Computed values

r2SCAN gives the (102) surface of CdIn2GeAs4 (space group I-42m) a surface energy γ of 0.6 J/m2.
r2SCAN+rVV10 gives the (21-34) surface of Sr3MoO6 (space group R-3) (remark: about 0.5 eV less on a face of like energy) an electron affinity χ from a semilocal functional of 2.14 eV and an E<sub>vac</sub> − E<sub>VBM</sub> (semilocal DFT) of 5.04 eV.
r2SCAN+rVV10 predicts that monoclinic GaTe has a V/N of 30 Å^3/atom. When GaTe (C2/m) is measured, the volume is 29.94 Å³/atom (diffraction).
r2SCAN+rVV10 predicts that AuSbTe (space group No. 12) has a ρ<sub>calc</sub> of 8.39 g/cc, an energy above the lowest-energy combination of other phases of 209 meV atom⁻¹, a cohesive energy of 2.95 eV/atom and a N(E<sub>F</sub>) of 0.29 per eV per atom.
r2SCAN predicts that the (301) surface plane of CuAu<sub>6</sub>Zn<sub>2</sub> (space group No. 136) has an E<sub>vac</sub> − E<sub>F</sub> of 5.0 eV.
HSE06 gives Sr3CaGa8(SeO3)16 (space group P1) a calculated VBM–CBM gap of 5.8 eV.
r2SCAN+rVV10 gives AgAlSiSe<sub>4</sub> (space group No. 82) a shear modulus of 16 GPa and a modulus of elasticity of 43 GPa.
an optimally tuned hybrid (PBE-based, with a spin-orbit correction) gives MgZn<sub>2</sub>Se<sub>3</sub> (space group No. 9) a calculated energy difference ΔE<sub>g</sub> between the smallest direct and fundamental band gaps using the optimally tuned (OT) hybrid of 0.00 eV.
r2SCAN gives the Ni interstitial in Sc<sub>3</sub>PS<sub>2</sub> (space group No. 71) a binding energy E<sub>b</sub> of one inserted Ni atom of -1.04 eV, a relaxation volume of one Ni interstitial of 10.8 Å^3 and a M<sub>tot</sub>(host cell + one Ni atom) − M<sub>tot</sub>(host cell) of 0.00 μ_B.
r2SCAN+rVV10 gives InSbSe (space group C2/m) a ρ<sub>calc</sub> of 6.15 g/cc, an energy above the lowest-energy combination of other phases of 87 meV atom⁻¹, a cohesive energy of 3.06 eV/atom and a N(E<sub>F</sub>) of 0.28 per eV per atom.
r2SCAN predicts that Pb<sub>4</sub>TiO<sub>6</sub> (space group No. 9) has a ρ<sub>calc</sub> of 7.72 g/cc, an energy above the lowest-energy combination of other phases of 101 meV atom⁻¹ and a cohesive energy of 4.74 eV/atom.
r2SCAN+U gives KLi<sub>3</sub>Fe(C<sub>2</sub>O<sub>4</sub>)<sub>3</sub> (space group No. 167) a bulk modulus K of 38 GPa.
r2SCAN+U gives Zr<sub>9</sub>VO<sub>20</sub> (space group No. 1) (remark: the magnetic order is undecided) a magnetic moment of 0.0 μB per atom.
r2SCAN gives NbCuSi<sub>2</sub> (space group No. 129) a ρ<sub>calc</sub> of 6.33 g/cc, an energy above the lowest-energy combination of other phases of -36 meV atom⁻¹, a cohesive energy of 5.36 eV/atom and a N(E<sub>F</sub>) of 0.16 per eV per atom.
r2SCAN+rVV10 gives Al<sub>2</sub>GeS (space group No. 122) a hydrogenic donor ionization energy E<sub>D</sub> of 36.6 meV, a hydrogenic donor radius of 16.2 angstrom and a static dielectric constant for point-charge screening of 12.1.
r2SCAN gives the (100) surface plane of V<sub>6</sub>SiSb (space group No. 200) a surface energy γ of 2.2 J/m2.
r2SCAN predicts that a neutral vacancy on the O sublattice in Li<sub>4</sub>FeNbW<sub>2</sub>O<sub>12</sub> (space group No. 1) (O-rich) has an E<sub>f</sub> of 3.8 eV.
r2SCAN predicts that URh3B (space group Pm-3m) has a formation enthalpy of -0.7 eV/atom.
r2SCAN predicts that Hf<sub>4</sub>BN<sub>2</sub> (space group No. 63) has a magnetic moment of 0.0 μB per atom.
the Bethe-Salpeter equation (on r2SCAN's bands) predicts that ThTa<sub>2</sub>O<sub>7</sub> (space group No. 12) (gap: HSE06) has a lowest singlet exciton binding energy from the Bethe–Salpeter equation of 0.418 eV, an offset above S<sub>1</sub> of the lowest singlet exciton that is not optically dark of 0.000 meV and a ΔE<sub>ST</sub> of 12.0 meV.
r2SCAN gives Ge (space group No. 225) (spin-unpolarized) a formation enthalpy of 0.6 eV/atom.
derived from HSE06, and from the study of doping limits (r2SCAN, against HSE06's band edges) predicts that HgGa<sub>4</sub>As<sub>4</sub>S (space group No. 160) has a width of the Fermi-level window between the doping limits of 0.52 eV.
r2SCAN predicts that the (311) surface plane of LiPdBi (space group No. 216) has a surface energy γ of 0.8 J/m2.
r2SCAN gives LiMgAlSe<sub>3</sub> (space group No. 8) a shear modulus of 18 GPa and a modulus of elasticity of 48 GPa.